AlGaInAs$_3$ in Cm by PBEsol => m$_h$* (harmonic average over directions) 0.093 m_e, Hill shear modulus 35.55 GPa, polycrystalline Young's modulus (Hill) 90.25 GPa, isotropic Poisson ratio (VRH) 0.270, H$_V$ (empirical estimate) 5.368 GPa
Li3BiTe3 in R3c by LDA => m$_h$* (harmonic average over directions) 0.564 m_e
Fe$_2$Ti in C2/m by PET-OMat-S (machine-learned potential) (remark: not the ground state) => Debye characteristic temperature from elastic data 423.8 K
stishovite (silicon dioxide) in P4$_2$/mnm, -1.5% uniaxial strain along [100] by PET-OMat-S (machine-learned potential) => energy difference ΔE with respect to the unstrained lattice 1.620 meV atom⁻¹, uniaxial stress (tension positive) -4.634 GPa
ordered ZnS$_{0.5}$Se$_{0.25}$Te$_{0.25}$ in P1, P1 order with 58% unlike pairs by PET-OMat-S (machine-learned potential) => incompressibility 57 GPa
magnesite (MgCO3) in R-3c, -1.5% biaxial strain in the (11-20) plane by PBE => relative change in the (11-20) interplanar spacing 0.792 %
Mn3Co6Ga2Sn in P-3m1, -3.6% uniaxial strain along [0001] by CHGNet 0.3.0 (machine-learned potential) => energy difference ΔE with respect to the unstrained lattice 7.540 meV atom⁻¹, uniaxial stress (tension positive) -5.685 GPa
MnVAsP in P3m1, at 6 GPa by WC => calculated bandgap 0.0 eV
Na2GeO3 in Cmc21, +2.25% biaxial strain in the (001) plane by HSE06@PBE => calculated direct gap E$_g$,dir 4.948 eV
WSnO$_5$ in Pmc2$_1$, +2% uniaxial strain along [001] by r²SCAN => length of lattice vector a 3.437 angstrom, cell parameter along the b axis 11.78 angstrom, unit cell dimension c 5.544 angstrom, ρ 5.662 g/cc, mean distance to the closest neighbouring atom 1.844 angstrom, distance from oxygen to the closest atom in its first coordination shell 1.706 angstrom
titania in P3$_2$21 by PBE => relative energy vs. the P3121 polymorph 1.21 meV atom⁻¹
SiZrO4 in I-4m2 by PBE => static ε$_r$ 36; vs experiment: SiZrO4 (phase not stated): static permittivity 12.6 (at 1 MHz)
ordered Ga$_{0.5}$Al$_{0.5}$N in R3m, R3m order with 25% unlike pairs by SevenNet-0 (machine-learned potential) => energy relative to the R3m ordering with 38% unlike pairs 2.999 meV atom⁻¹
ordered Hf$_{0.25}$Ti$_{0.75}$Si in Pm, -2.4% uniaxial strain along [001] by r²SCAN => DOS within ~0.2 eV of E$_F$ 0.254 states/eV per atom
Al3B4N7 in Cm, at 2 GPa by r2SCAN+rVV10 => electron effective mass m* 0.56 m_e
HgBeS2 in P3m1 by PBEsol => enthalpy of formation -0.5 eV per atom
ZrSe2, sheet, +6% uniaxial strain in its plane, at right angles to a shortest lattice vector by GFN1-xTB (tight binding) => minimum optical phonon frequency ω$_{min}$ at the Γ point (imaginary modes negative) 76.20 cm-1
cubic boron nitride, +3% uniaxial strain along [111] by GFN1-xTB (tight binding) => minimum optical phonon frequency ω$_{min}$ at the Γ point (imaginary modes negative) 926.4 cm-1
NiPdSi$_2$ in P2$_1$/m by LDA => DOS within ~0.2 eV of E$_F$ 0.326 states/eV per atom
dibarium silicide in Fm-3m, -1.5% biaxial strain in the (001) plane by HSE06 => calculated bandgap 0.2 eV
AlNi$_2$W in Fm-3m, on the lattice of TiNi2Al by PET-OMat-S (machine-learned potential) => incompressibility 219 GPa
CuZnMg in Imma by PBE => DOS within ~0.2 eV of E$_F$ 0.251 states/eV per atom
ordered NiGe$_{0.5}$Si$_{0.5}$ in Pmn2$_1$, +1.5% uniaxial strain along [001] by PET-MAD-S 1.6 (machine-learned potential) => energy difference ΔE with respect to the unstrained lattice 1.080 meV atom⁻¹, uniaxial stress (tension positive) 1.834 GPa
W$_3$TaS$_8$ in Imm2 by rev-vdW-DF2 => V/N 18 Å^3/atom
ordered In$_{0.5}$Ga$_{0.5}$As in P3m1 by PET-OMat-S (machine-learned potential) (remark: without LO-TO splitting) => ω$_{max}$(Γ) 229 cm-1
CsCl-type FeCo, +2% uniaxial strain along [111] by WC => DOS within ~0.2 eV of E$_F$ 0.754 states/eV per atom, mean Fermi speed 3.741 10⁵ m/s, spin polarisation of the electronic states near the Fermi level -58.56 %, maximum atom-resolved spin moment 2.737 Bohr magnetons; vs experiment: unstrained FeCo (ordered CsCl type, Pm-3m): ordered moment 3.05 μB (for Fe, approximate)
WTaC$_2$ in P3m1, -3.6% uniaxial strain along [1-100] by r²SCAN (remark: doubtful) => energy difference ΔE with respect to the unstrained lattice 5.739 meV atom⁻¹
Mg2AsI in R3m, at 2 GPa by PET-OMAD-S (machine-learned potential) (remark: without LO-TO splitting) => ω$_{max}$(Γ) 353 cm-1
ordered WSn$_{0.2}$Si$_{1.8}$ in Fmm2 by PET-OMat-S (machine-learned potential) => minimum optical phonon frequency ω$_{min}$ at the Γ point (imaginary modes negative) 81.76 cm-1
MgZn5S6 in Cm by MACE-MPA-0 (machine-learned potential) => enthalpy of formation -0.9 eV per atom
elemental silicon-XII, -0.5% uniaxial strain along [0001] by PBE => length of lattice vector a 9.468 angstrom, unit cell dimension c 5.635 angstrom, ρ 2.558 g/cc, mean distance to the closest neighbouring atom 2.368 angstrom, distance from silicon to the closest atom in its first coordination shell 2.363 angstrom, maximum first-shell Si–neighbour separation r$_{max}$ 2.427 angstrom; vs experiment: unstrained Si (Fd-3m): density 2.35 g/cm³ (Li-drifted detector material)
Zn$_2$MgO$_3$ in Cmc2$_1$, Cmc21 order with 33% unlike pairs by PBE0@PBE => calculated bandgap 3.8 eV; vs experiment: Zn2MgO3 (alloy, P63mc): band gap 3.99 eV (film, optical transmission)